Calculated properties

α-NaHg, at 1 GPa; PBEsol; cell volume per atom 23.4 Å^3/atom; vs experiment: NaHg (Cmcm) at ambient pressure: volume 25.26 Å³/atom (diffraction)
orthorhombic SbNO (space group I2$_1$2$_1$2$_1$), -4.5% uniaxial strain along [001], other dimensions held; r²SCANh; calculated minimum vertical band gap 2.732 eV
Fe3B (space group I-42m), -1.5% biaxial strain in the (001) plane; PBEsol; near-Fermi-level density of states (DOS, window half-width ≈ 0.4 eV) 0.970 states/eV per atom; spin polarization P close to the Fermi level 3.18 %; maximum atom-resolved spin moment 1.767 μ_B; E$_{strain}$ 6.544 meV per atom; avg. in-plane stress (+ = tension) -7.473 GPa
monoclinic ordered Sn$_{1.5}$Si$_{1.5}$N$_4$ (space group C2); LDA; CBM effective mass 0.29 m_e
monoclinic Mg$_2$TaN$_3$ (space group C2/c), -0.75% uniaxial strain along [010]; HSE06; distance from N to its farthest first-shell neighbor 2.231 Å; strain averaged over the two transverse directions 0.257 %
rhombohedral Al$_3$N$_2$As (space group R32); rVV10; harmonic mean of the directional hole effective masses 1.057 m_e; arithmetic mean of the Voigt and Reuss shear moduli 15.36 GPa; E$_{VRH}$ 40.78 GPa; elastic tensor component C$_{11}$ 171.1 GPa; elastic tensor component C$_{12}$ 63.02 GPa
trigonal CsAg$_2$TlSe$_2$ (space group P-3m1); r2SCAN; calculated minimum vertical band gap 0.511 eV
rhombohedral Mn$_2$Pd$_4$InSn (space group R-3m), spins alternating (10-10) planes; vdW-DF-cx; calculated bandgap 0.00 eV
tetragonal Pd$_2$NiIn (space group P4/mmm), on the lattice of Pd2AuIn; HSE06; calculated bandgap 0.00 eV
GeBiSbTe4 (space group Cm, No. 8), -3.6% biaxial strain in the (100) plane; r²SCAN+rVV10; cell volume per atom 31.0 Å^3/atom
rhombohedral PtWSe$_4$ (space group R-3m); r²SCAN+rVV10; cell volume per atom 22.1 Å^3/atom
BeTe (space group F-43m); mBJ; calculated minimum vertical band gap 4.184 eV; vs experiment: smallest direct gap 4.1 eV (zinc blende, 300 K, optical reflection)